First-principles data

| crystal | space group | system | theory | electron affinity [eV] | measured |
|---|---|---|---|---|---|
| CdS | P4_2/mnm, #136 | (001) slab, 10.4 Å film | r2SCAN | 4.15 | CdS (P63mc): electron affinity 4.8 eV (single crystal, photoemission) |
| CdMgSe2 | Cm, #8 | (010) slab, 8.5 Å film | r2SCAN | 3.77 | - |